rhombohedral acetamide (C2H5NO): calculated and measured properties

Volume: calculated: r2SCAN+rVV10 8.66 Å³/atom | experiment: 9.65 Å³/atom (diffraction)